First-principles data

r²SCAN+rVV10 predicts that hexagonal La2O2S in P-3m1 has a V/N of 19.6 Å³/atom. In the lab, it shows a volume of 19.70 Å³/atom (diffraction).